At the PET-MAD-S 1.6 (machine-learned potential) level, lonsdaleite (C) shows a volume of 5.7 Å3/atom. In the lab, it shows a volume of 5.66 Å³/atom (diffraction).
At the PET-OMat-S+D3(BJ) (machine-learned potential) level, CdZn₂S₂Se (P3m1, trigonal) shows a volume of 22.3 Å3/atom.